Calculated properties

- orthorhombic Mg3CdH8 [Cmmm, No. 65]: PBE+D3(BJ) hole mass (harmonic mean over directions) 0.639 m_e
- Ge3Si [P63mc], neutral Si-on-Ge antisite (next to 1 Ge and 3 Si), 32-atom cell: GFN1-xTB (tight binding) calculated gap between filled and empty levels 0.192 eV
- 2H-tungsten diselenide, Te replacing Se, 1 in every 16 substituted: LDA calculated widest gap near the Fermi level 0.786 eV, calculated gap between filled and empty levels 0.786 eV; vs experiment: undoped WSe2 (layer-type, P63/mmc): band gap 1.2 eV
- orthorhombic germanium selenide, 2D sheet, layer number N = 1: HSE06@PBE ionization energy 4.73 eV; vs experiment: GeSe (orthorhombic (GeS-type, Pnma)): ionisation energy 5.47 eV (photoemission)
- LiSiNO [Pca21], neutral Li-on-Si antisite, 32-atom cell, from the pure elements: PBE formation energy 8.47 eV
- GeSi2N4 [P21/m], S substituting for N (site 3 of 4), 1 in 16: PBEsol (remark: doubtful) lattice constant c 7.848 Å, mean distance from the doped site to its 3 nearest neighbours 2.209 Å
- orthorhombic NbW3S8 [Pmm2, No. 25], As replacing S (site 3 of 4), 1 in every 16 substituted: LDA (remark: doubtful) density of states within about 0.4 eV of the Fermi level 0.343 states/eV per atom
- PdCuSn2 [R3]: WC density of states within about 0.4 eV of the Fermi level 0.394 states/eV per atom